Calculated properties

PBEsol gives Ba2IrNiO6 in Fm-3m (+1% biaxial strain in the (001) plane) (remark: doubtful: two programs disagree under PBEsol) a magnetic moment of 0.49 μB per atom.

PET-MAD-S 1.6 (machine-learned potential) predicts that Sn2Ge5Pb in #160 (remark: without LO-TO splitting) has a maximum zone-center phonon frequency (no LO-TO splitting) of 263 cm^-1.

HSE06 gives YBaCuFeO5 in #99 (remark: not the ground state) a mean atomic volume of 12.9 Å³ per atom.

PBEsol+DMFT gives K2MnCl4Br2 in #139 a highest long-lived on-site d-electron moment in the paramagnetic (PM) phase of 3.298 μ_B and a largest instantaneous d-shell magnetic moment of 3.505 μ_B.

LDA predicts that rutile-type iridium dioxide has a DOS within ~0.2 eV of E_F of 0.481 states/eV per atom.

mBEEF gives Si7C in #115 (-2.4% biaxial strain in the (110) plane, other dimensions held) a DOS within ~0.2 eV of E_F of 0.028 states/eV per atom, an E_strained − E_unstrained of 17.77 meV per atom and a mean in-plane normal stress in the tension-positive convention of -7.154 GPa.

HSE06 predicts that Tl2PdO2 in #36 (remark: doubtful: it relaxed to a cell whose proportions differ from the given one's by over 8%) has a calculated bandgap of 1.16 eV.

HSE06 gives RbCdYF6 in #149 (on the lattice of RbCdBiF6) a calculated bandgap of 7.14 eV.

r2SCAN+SOC gives ScAuZn2 in #225 an enthalpy of formation of -0.51 eV atom⁻¹.

HSE06 predicts that Al2Co in P4/mmm has a calculated bandgap of 0.00 eV.

PBEsol predicts that Ca4PCl5 in #12 has an enthalpy of formation of -2.19 eV atom⁻¹.

PET-MAD-S 1.6+D3(BJ) (machine-learned potential) gives Y3CuSnS7 in #173 (+3% biaxial strain in the (0001) plane) a mean atomic volume of 21.2 Å³ per atom.

r²SCAN predicts that NiAs-type barium monoxide (+1.2% uniaxial strain along [1-100]) has a unit cell dimension a of 3.815 Å, a lattice parameter c of 6.609 Å, a D_calc of 6.170 g/cm^3, a mean NN distance of 2.736 Å, a min. Ba–1NN distance of 2.736 Å and a longest Ba bond length in the first coordination shell of 2.763 Å. Experiment gives unstrained BaO (cubic, Fm-3m) a density of 5.992 g/cm³ (single crystal, 298 K).

r²SCAN predicts that MgCd2Zn4O7 in #8 (-1% biaxial strain in the (001) plane) has an E_strained − E_unstrained of 1.651 meV per atom and a mean in-plane normal stress in the tension-positive convention of -2.532 GPa.

r²SCAN predicts that ordered Al0.2Ga0.8As in #160 has an enthalpy of formation of -0.49 eV atom⁻¹.

HSE06 predicts that NaSnGaF6 in #149 has a calculated minimum vertical band gap of 5.286 eV and a direction-averaged hole mass m_h (harmonic mean) of 1.063 m₀.

PBEsol gives NbPt2Al3 in #123 a bulk modulus B of 182 GPa.

r²SCAN gives Hf2IrAg in #123 a DOS within ~0.2 eV of E_F of 0.659 states/eV per atom and a ⟨v_F⟩ of 3.986 10⁵ m/s.

HSEsol predicts that NbIrCo2 in P4/mmm (-0.8% biaxial strain in the (110) plane) has a mean atomic volume of 12.2 Å³ per atom.

N12 gives Na2HgS2 in #139 (remark: without LO-TO splitting) a maximum zone-center phonon frequency (no LO-TO splitting) of 373 cm^-1.

MACE-MPA-0 (machine-learned potential) gives silver orthotellurate in #148 a mean atomic volume of 15.3 Å³ per atom.

MACE-MPA-0 (machine-learned potential) predicts that CaAu2As2 in #139 (remark: doubtful: it relaxed to a cell whose proportions differ from the given one's by over 8%; without LO-TO splitting) has a maximum zone-center phonon frequency (no LO-TO splitting) of 193 cm^-1.

TM gives Ta2GaB in #160 a mean atomic volume of 14.7 Å³ per atom.

mBEEF predicts that PbMgSnTe3 in #44 has an enthalpy of formation of -0.49 eV atom⁻¹.

TASK predicts that BaFeSeO6 in #149 (on the lattice of BaFeTeO6) (remark: doubtful) has a magnetic moment of 0.44 μB per atom.

r2SCAN+D3(BJ) predicts that LiCa2AsO in #123 (on the lattice of LiCa2PO) has a calculated minimum vertical band gap of 0.615 eV.

PBEsol predicts that Mn2CrSn in #216 has a spin polarization P close to the Fermi level of -38.74 %.

WC gives ordered InAs0.8Sb0.2 in #119 (+2.4% uniaxial strain along [001]) an E_strained − E_unstrained of 2.468 meV per atom and an applied uniaxial stress (σ > 0 for tension) of 1.129 GPa.

MACE-MPA-0 (machine-learned potential) predicts that Ba2ZnO3 in #71 has a mean atomic volume of 17.7 Å³ per atom. In experiments on Ba2ZnO3 (C2/c), the volume is 17.36 Å³/atom (diffraction).

r²SCAN gives ordered BaSe0.75Te0.25 in #139 (+0.5% uniaxial strain along [110]) a unit cell dimension a of 6.776 Å, a lattice parameter c of 13.49 Å, a D_calc of 4.901 g/cm^3, a mean NN distance of 3.332 Å, a min. Ba–1NN distance of 3.259 Å and a longest Ba bond length in the first coordination shell of 3.485 Å.

OFR2 predicts that B5P3BiSb in #160 has a DOS within ~0.2 eV of E_F of 0.075 states/eV per atom.

r²SCAN predicts that In2Al3As3P2 in #160 (+0.5% biaxial strain in the (0001) plane) has a unit cell dimension a of 4.101 Å, a lattice parameter c of 49.77 Å, a D_calc of 4.104 g/cm^3, a mean NN distance of 2.440 Å, a min. As–1NN distance of 2.461 Å and a longest As bond length in the first coordination shell of 2.641 Å.